Simulation summary

Compound & Symmetry & System & Theory & Remark & Calculated energy gap [eV] & lab value \\
\hline
InY$_2$La & I$\bar{4}$m2 & (1 0 0) surface plane, 9.5 Å film & HSE06 & - & 0.00 & - \\
Y3Pt2AuZn3 & - & (10-10) film, about 13 Å thick, with La for the outermost Y & r2SCAN & - & 0.00 & - \\
ordered Sr$_{0.5}$Ca$_{0.5}$AuZn & P$\bar{3}$m1 & (11$\bar{2}$0) surface plane, 6.8 Å film & HSE06 & - & 0.00 & - \\
BaCaBiBr & R-3m & (10-11) surface, 13.5 Å film & HSE06 & - & 2.11 & - \\
ZrHf$_2$SiC$_4$ & P3m1 & (11$\bar{2}$0) surface plane, 7.0 Å film & HSE06 & - & 1.59 & - \\
NiMn$_2$Pt$_6$Fe$_3$ & C2/m & - & HSE06 & not the ground state; doubtful: the cell isn't fully relaxed & 0.00 & - \\
SnAuPd$_4$ & C2/m & - & r2SCAN+SOC & - & 0.00 & - \\
Sn$_2$Mg$_3$Sr$_3$O & P1 & - & HSE06 & - & 0.00 & - \\
LiScTi2O6 & Pmc21 & - & PBEsol & - & 3.20 & - \\
AuMg$_2$Ba & R3m & (11$\bar{2}$0) surface plane, 7.2 Å film & HSE06 & - & 0.00 & - \\
ordered MgHfSb$_{0.25}$As$_{0.75}$ & Amm2 & - & HSE06 & - & 0.00 & - \\
V$_2$TiC$_2$ & Immm & - & HISS & - & 0.00 & - \\
Pd$_4$Ge & Cmmm & - & mBEEF & - & 0.00 & - \\
BiY$_2$SbO$_8$ & Cmmm & - & HSE06 & - & 2.11 & - \\
LaSeO$_3$F & P2$_1$/m & (0 1 0) surface plane, 14.7 Å film & HSE12s & doubtful: the cells may differ in a second way, such as a distortion that only some of them made, so their differences needn't come from the stated change & 5.79 & - \\
LaIr4B4 & P42/n & (001) surface, 5.9 Å film & HSE06 & - & 0.00 & - \\
Al$_2$GaP$_3$ & Cmc2$_1$ & (0 1 0) surface plane, 10.0 Å film & LDA & - & 1.72 & - \\
ordered Sr$_{0.2}$Ca$_{0.8}$O & C2/m & - & PBEsol & - & 3.44 & - \\
Ti$_3$N$_4$ & Pnma & - & GW (G₀W₀@r2SCAN) & - & 0.82 & Ti3N4 (phase not stated): optical gap 0.93 eV \\
InPtSr & P$\bar{6}$2m & (10$\bar{1}$0) surface plane, 19.7 Å film & LDA & - & 0.00 & - \\
Ba$_4$P$_2$O & Cmce & (1 1 0) surface plane, 6.5 Å film & HSE06 & - & 1.28 & - \\
AlNiRhMn & F$\bar{4}$3m & (1 1 0) surface plane, 4.1 Å film & PBEsol+DMFT & - & 0.00 & - \\
MgNbOsGa & F-43m & (110) surface, 19.9 Å film & HISS+SOC & - & 0.00 & - \\
PbTe & P63/mmc & - & M08-HX & - & 2.92 & PbTe (rock salt, Fm-3m): band gap 0.19 eV (4 K, earlier experiment) \\